{"formula": "BAl3As4", "sg": "No. 38", "case": "ordered variant in Imm2", "xc": "PBE", "calculated E_gap [eV]": 0.44}
{"formula": "ordered Sc0.5In0.5N", "sg": "No. 123", "xc": "MS2", "volume [Å3/atom]": 12.1}
{"formula": "Li7NbAs4", "sg": "No. 15", "xc": "PET-OMat-S+D3(BJ) (machine-learned potential)", "lowest q = 0 optical phonon frequency ν_opt (minus sign if imaginary) [cm-1]": 67.15}
{"formula": "LiBaGaP2", "sg": "No. 119", "case": "-2% [001] uniaxial strain", "xc": "PBEsol", "unit-cell edge length a [Å]": 3.991, "c-axis length [Å]": 12.81, "density [g/cc]": 4.490, "mean nearest-neighbour (NN) spacing [Å]": 2.629, "shortest Ba–X distance (X in the first shell) [Å]": 3.335, "d_max from Ba to its first coordination shell [Å]": 3.335}
{"formula": "Pb2SiSe4", "sg": "No. 14", "case": "biaxially strained by +1.5% in the (001) plane, cell otherwise fixed", "xc": "HSE06@PBE", "calculated E_gap [eV]": 2.20}
{"formula": "Mg2SnGeO6", "sg": "No. 146", "xc": "r²SCAN+D3(BJ)", "remark": "doubtful: it includes the strain energy of another functional's geometry", "formation energy [eV/atom]": -2.43}
{"formula": "YCrTeO6", "sg": "No. 163", "xc": "PBE+U", "unit-cell edge length a [Å]": 5.187, "c-axis length [Å]": 9.802}
{"formula": "Si2GeO6", "sg": "No. 21", "case": "biaxial ε∥ = -1.6%, (001) plane", "xc": "HSE06@PBE", "calculated min. direct gap [eV]": 6.435}
{"formula": "Si5C4Ge", "sg": "R3m", "xc": "rev-vdW-DF2", "unit-cell edge length a [Å]": 3.058, "c-axis length [Å]": 46.63, "density [g/cc]": 3.444, "mean nearest-neighbour (NN) spacing [Å]": 1.945}
{"formula": "IrCo3GeSi3", "sg": "No. 146", "xc": "PBE", "remark": "doubtful", "Hill shear modulus [GPa]": 88.22, "Hill Young's modulus EH [GPa]": 232.0, "elastic modulus C11 [GPa]": 320.7, "elastic modulus C12 [GPa]": 150.5, "elastic modulus C13 [GPa]": 144.8, "elastic modulus C33 [GPa]": 363.0}
{"formula": "TaVO5", "sg": "Cmcm", "case": "at 4 GPa", "xc": "LDA", "calculated E_gap [eV]": 1.26}
{"formula": "SrMgSe2", "sg": "No. 166", "xc": "PBEsol", "calculated min. direct gap [eV]": 2.225}
{"formula": "Ag2InSn", "sg": "No. 65", "case": "biaxial ε∥ = +1%, (010) plane", "xc": "PET-MAD-S 1.6 (machine-learned potential)", "volume [Å3/atom]": 21.1}
{"formula": "TaSnPt2Se8", "sg": "No. 10", "xc": "r²SCAN+D3(BJ)", "formation energy [eV/atom]": -0.48}
{"formula": "Ba2TiSnO6", "sg": "P4/mmm", "case": "-2.4% biaxial strain in the (100) plane", "xc": "rigid-ion Morse (force field)", "volume [Å3/atom]": 13.1}
{"formula": "rhombohedral GaLaO3", "sg": "R-3c", "measured": "volume = 11.91 Å³/atom (diffraction)", "xc": "r2SCAN", "volume [Å3/atom]": 11.8}
{"formula": "MgZn2O3", "sg": "No. 156", "xc": "PBEsol", "volume [Å3/atom]": 11.8}
{"formula": "Co2CuIn", "sg": "No. 156", "xc": "PET-OMat-S (machine-learned potential)", "lowest q = 0 optical phonon frequency ν_opt (minus sign if imaginary) [cm-1]": 70.90}
{"formula": "HfZrTi2O8", "sg": "No. 6", "case": "-0.75% [010] uniaxial strain", "xc": "PBEsol", "volume [Å3/atom]": 18.3}
{"formula": "BaCaTi2O6", "sg": "No. 38", "case": "biaxial ε∥ = -1.5%, (001) plane", "xc": "rSCAN", "mh* (harmonic average over directions) [m_e]": 1.290}
{"formula": "YNbO4", "sg": "No. 119", "case": "-1% [110] uniaxial strain", "measured": "unstrained YNbO4 (C2/c): volume = 12.36 Å³/atom (diffraction)", "xc": "MACE-MPA-0 (machine-learned potential)", "volume [Å3/atom]": 15.3}
{"formula": "CuAlHfTiO6", "sg": "No. 146", "xc": "RPBE", "remark": "doubtful: it includes the strain energy of another functional's geometry", "formation energy [eV/atom]": -2.40}
{"formula": "InB5N6", "sg": "Cm", "xc": "rev-vdW-DF2", "density [g/cc]": 3.948, "mean nearest-neighbour (NN) spacing [Å]": 1.513, "unit-cell edge length a [Å]": 4.533, "b [Å]": 7.678, "c-axis length [Å]": 6.485, "β (conventional cell) [°]": 109.5}
{"formula": "Li2H2OSe", "sg": "No. 6", "xc": "PBE+D3(BJ)", "density [g/cc]": 2.603, "mean nearest-neighbour (NN) spacing [Å]": 1.463, "unit-cell edge length a [Å]": 3.611, "b [Å]": 3.709, "c-axis length [Å]": 5.308, "β (conventional cell) [°]": 95.83}
{"formula": "Ba2ScTaO6", "sg": "No. 38", "case": "+1% [010] uniaxial strain", "measured": "unstrained Ba2ScTaO6 (Fm-3m): band gap = 4.66 eV (powder, diffuse reflectance)", "xc": "PBEsol", "calculated min. direct gap [eV]": 1.788}
{"formula": "ordered In0.8Al0.2P", "sg": "No. 160", "case": "+1% [0001] uniaxial strain", "xc": "vdW-DF-cx", "CBM effective mass [m_e]": 0.08}
{"formula": "FeCo2Ni", "sg": "No. 123", "case": "+1% [100] uniaxial strain", "xc": "RPBE", "net magnetization [μB/atom]": 1.58}
{"formula": "Cu2InGaO4", "sg": "No. 164", "case": "biaxial ε∥ = +2.4%, (0001) plane", "xc": "PBEsol", "relative change in the (0001) interplanar spacing [%]": -1.291}
{"formula": "wurtzite AlSb", "measured": "AlSb (F-43m): hole mass = 0.4 m_e", "xc": "PBEsol", "mh* (harmonic average over directions) [m_e]": 0.212}
{"formula": "ordered Ga0.5Al0.5P", "sg": "No. 160", "case": "biaxial ε∥ = +1%, (11-20) plane", "xc": "MACE-MPA-0 (machine-learned potential)", "volume [Å3/atom]": 21.1}
{"formula": "ordered Si0.75Ge0.25O2", "sg": "No. 12", "xc": "PBE+rVV10L", "mh* (harmonic average over directions) [m_e]": 1.281}
{"formula": "Ba3Ti2PbO9", "sg": "No. 65", "xc": "r2SCAN", "remark": "doubtful: it includes the strain energy of another functional's geometry", "formation energy [eV/atom]": -2.89}